Measurements on AlP (F-43m) find a smallest direct gap of 3.62 eV (zincblende, 298 K). Within GW (G0W0@PBE), zincblende AlP is found to have a computed E$_g$ (direct) of 4.197 eV. Within PET-OMat-S (machine-learned potential), Pt2Ni2SiGe3 (Pm) is found to have a lowest zone-center optical phonon frequency (negative if imaginary) of 62.33 1/cm. Within DFT-PBE, Nb$_8$C$_5$N (Cmmm, No. 65) (-1% isotropic strain within the (010) plane) is found to have an average DOS within approximately ±0.4 eV of the Fermi level of 0.414 states/eV per atom. WGeSi (I4mm) was studied in PET-MAD-S 1.6 (machine-learned potential), where its B$_0$ equals 188 GPa. Within DFT-r2SCAN, LaNi$_2$VO$_7$ (Pmmn, No. 59) is found to have a net spin moment of 0.0 μB/atom. Within DFT-PBEsol, LiAlAs2O7 (C2) is found to have an atomic volume of 11 Å3/atom. KSbO$_2$ (C2/c, No. 15) was studied in DFT-PBE (remark: doubtful: it includes the strain energy of another functional's geometry), where its heat of formation equals -1.4 eV per atom. K2CuBiI6 (Fm-3m) was studied in DFT-HSE06, where its computed E$_{gap}$ equals 1.0 eV. RuCo$_2$Cu (C2/m, No. 12) was studied in DFT-PBEsol (remark: not the ground state), where its atomic volume equals 11 Å3/atom. NbVWS$_8$ (Cm, No. 8) was studied in r2SCAN+D3(BJ) (remark: doubtful: the gap is so narrow that the bands may be crossed or inverted), where its computed E$_{gap}$ equals 0.0 eV. A 2D slab of Bi$_2$Se$_2$Te (in-plane ε$_{xx}$ = ε$_{yy}$ = -1.6%) was studied in CHGNet 0.3.0 (machine-learned potential) (remark: without LO-TO splitting), where its highest phonon wavenumber at q = 0 (without LO–TO splitting) equals 110 1/cm. Within DFT-PBE, Ta$_2$O$_5$ (Cmmm, No. 65) (-0.8% uniaxial strain parallel to [001]) is found to have a total energy per atom referenced to zero strain of 2.120 meV per atom and a uniaxial tensile stress (negative in compression) of -5.693 GPa. ScAsO4 (I-4) was studied in DFT-r2SCAN, where its lowest zone-center optical phonon frequency (negative if imaginary) equals 63.10 1/cm. When unstrained SiO2 (phase not stated) is measured, the band gap is 9.0 eV (300 K). Within PW91, SiO2 (P6222) (-2.4% uniaxial strain along [1-100]) is found to have a computed E$_{gap}$ of 5.9 eV. Within DFT-PBE, GaAlNP (P3m1, No. 156) is found to have a heat of formation of -0.4 eV per atom. Within DFT-PBEsol, CrCuSeTe (P3m1, No. 156) (-0.8% uniaxial strain parallel to [0001]) is found to have a net spin moment of 0.8 μB/atom. Within DFT-PBEsol, a 2D slab of PbTl$_2$GeTe$_2$ (uniaxial strain ε$_{xx}$ = -2.4%, x ∥ shortest lattice vector) is found to have a ⟨d$_{NN}$⟩ of 2.777 Å, a thickness t measured between outermost atomic centres of 9.258 Å, a shortest Tl–neighbor distance in the first coordination shell of 2.651 Å, a maximum distance from Tl to its first-shell neighbors of 2.904 Å and an in-plane transverse strain of 0.700 %. TaMoN (P4/nmm, No. 129) was studied in DFT-PBEsol, where its ρ$_{0λ}$ along c equals 69.21 10⁻¹⁶ Ω m². Within rSCAN, Fe$_2$Ni (Cmme, No. 67) (remark: doubtful: it includes the strain energy of another functional's geometry) is found to have a heat of formation of 0.0 eV per atom. Zr$_2$CSn MAX phase (+1.5% isotropic strain within the (0001) plane) was studied in WC+SOC, where its average DOS within approximately ±0.2 eV of the Fermi level equals 0.388 states/eV per atom. ordered Mo$_5$Ge$_{1.5}$Si$_{1.5}$ (Fmm2, No. 42) was studied in MACE-MPA-0 (machine-learned potential) (remark: without LO-TO splitting), where its highest phonon wavenumber at q = 0 (without LO–TO splitting) equals 387 1/cm. Within DFT-PBEsol, corundum V$_2$O$_3$ (+2.4% strain along the [0001] axis, no transverse cell relaxation) (remark: doubtful: the average over energy may be far from the value at the Fermi level itself, and can even change the other way) is found to have an average DOS within approximately ±0.2 eV of the Fermi level of 0.301 states/eV per atom. W3MoIr2Cu2 (Pm) (+1.5% biaxial strain in the (010) plane) was studied in DFT-PBEsol, where its atomic volume equals 14 Å3/atom. 3R-MoSe$_2$ (-1.5% isotropic strain within the (0001) plane) was studied in rev-vdW-DF2, where its atomic volume equals 21 Å3/atom. MnFeNi2 (I-4m2) was studied in DFT-PBEsol (remark: not the ground state), where its net spin moment equals 0.5 μB/atom. When Sn (I41/amd) is measured, the volume is 27.06 Å³/atom (298 K, diffraction). Within SCAN, hcp Sn (P63/mmc) is found to have an atomic volume of 27 Å3/atom. B$_2$AsSb (P-4m2, No. 115) (+1% isotropic strain within the (001) plane) was studied in DFT-PBE, where its total energy per atom referenced to zero strain equals 2.147 meV per atom and its mean in-plane stress σ$_∥$ (positive = tensile) equals 2.324 GPa. Within RPBE, half-Heusler ScAuSn (F-43m, No. 216) (-1.5% uniaxial strain parallel to [001]) (remark: without LO-TO splitting) is found to have a highest phonon wavenumber at q = 0 (without LO–TO splitting) of 196 1/cm. Within PBE+D3(BJ), Ga2TeSe (P-3m1) (-1% biaxial strain in the (0001) plane) is found to have an atomic volume of 27 Å3/atom. In experiments on BaTiO3 (Pm-3m), the Young's modulus is 120 GPa (cubic, ceramic, above Tc), the C11 is 214 GPa (cubic), the C12 is 140 GPa (cubic) and the C44 is 108 GPa (cubic, single crystal, paraelectric phase). In experiments on BaTiO3 (tetragonal, P4mm), the shear modulus is 67 GPa (polycrystal, 293 K). cubic BaTiO$_3$ (Pm-3m, No. 221) was studied in DFT-r2SCAN, where its G$_H$ equals 119.3 GPa, its E$_{VRH}$ equals 293.0 GPa, its C$_{11}$ equals 312.5 GPa, its C$_{12}$ equals 112.8 GPa and its C$_{44}$ equals 134.4 GPa. Within PBE+U, LaMnSbO$_6$ (P-31c, No. 163) is found to have a maximum atom-resolved spin moment of 3.100 Bohr magnetons. Within DFT-r2SCAN, Ge$_{13}$Si (R3m, No. 160) (ε$_{biax}$ = +3% in the (10-10) plane, all other strains zero) is found to have a total energy per atom referenced to zero strain of 21.50 meV per atom and a mean in-plane stress σ$_∥$ (positive = tensile) of 4.728 GPa.